First-principles data

1. As3 In4 P1 [Pm]: PET-OMAD-S (machine-learned potential) volume 28 Å³ per atom
2. alpha-cristobalite SiO2: Tersoff (force field) volume 15 Å³ per atom [experiment: volume 14.40 Å³/atom (338 K, diffraction)]
3. Si4 Ti2 W3 [C2/m]: MACE-MPA-0 (machine-learned potential) formation energy -0.2 eV per atom
4. Fe2 Ge1 O1 [Cmmm]: MACE-MPA-0 (machine-learned potential) (remark: doubtful: it relaxed to a cell whose proportions differ from the given one's by over 8%) bulk modulus B0 124 GPa
5. Cd2SnZnO4 [Pm], +1.2% biaxial strain in the (001) plane: PBE+D3(BJ) volume 15 Å³ per atom
6. Mo1 Nb1 S4 [P-6m2], -1.5% uniaxial strain along [11-20]: GFN1-xTB (tight binding) volume 17 Å³ per atom
7. Ag1 Hf2 [I4/mmm], at 1.5 GPa: PET-OMat-S (machine-learned potential) softest optical mode frequency at q = 0 (negative if unstable) 103.6 cm^-1
8. Al1 N1, -0.75% biaxial strain in the (0001) plane: DFT-PBEsol softest optical mode frequency at q = 0 (negative if unstable) 231.8 cm^-1, orientationally averaged electronic relative permittivity εr,∞ 4.556, n_avg (long-wavelength limit, mean over directions) 2.135, linear birefringence (e-ray index minus o-ray index) 0.058 [experiment: unstrained Al1 N1 (P63mc): electronic permittivity 4.6; unstrained Al1 N1 (wurtzite, P63mc): refractive index 2.2 (300 K)]